M06-2X run on Mo2Se3Te [R3m], neutral missing Te atom (V_{Te}), 24-atom cell finished: calculated widest gap in the density of states around EF = 3.098 eV, calculated electronic gap between occupied and empty levels = 3.098 eV; vs measured: Mo2Se3Te (alloy, P63/mmc): optical gap 1.42 eV (1 layer, photoluminescence peak)